GGA-PBEsol gives Zr<sub>4</sub>NbZn<sub>5</sub> in P4/mmm (remark: without LO-TO splitting) a highest-frequency Γ mode without LO–TO splitting of 215 cm⁻¹.
HSE06 predicts that a Pt-on-S substitution (site 1 of 3) in TiS<sub>3</sub> in P2<sub>1</sub>/m (sublattice concentration 1/24) has a computed maximum bandgap in the neighbourhood of the Fermi energy of 1.218 eV and a computed highest occupied to lowest unoccupied eigenvalue gap of 1.218 eV. When undoped TiS3 (P21/m) is measured, the band gap is 0.9 eV (77 K, photocurrent spectroscopy).